Measurements on unstrained BN (h-BN, P63/mmc) find a band gap of 6.1 eV. Calculations on h-BN (biaxially strained by +3% in the (0001) plane, cell otherwise fixed) with r2SCAN yield a calculated E_gap of 3.83 eV.

Calculations on PbSiGe2 [R3m] with revPBE yield a calculated E_gap of 0.00 eV.

Experiment gives PbCu2O2 (C2/c) a band gap of 1.7 eV (powder, optical measurement). With PW91, we obtain for monoclinic PbCu2O2 [C2/c, No. 15] a calculated E_gap of 0.68 eV.

Experiment gives ZrCuKS3 (Cmcm) a band gap of 1.4 eV (powder, diffuse reflectance). Calculations on orthorhombic ZrCuKS3 [Cmcm, No. 63] with TPSS yield a calculated E_gap of 0.71 eV.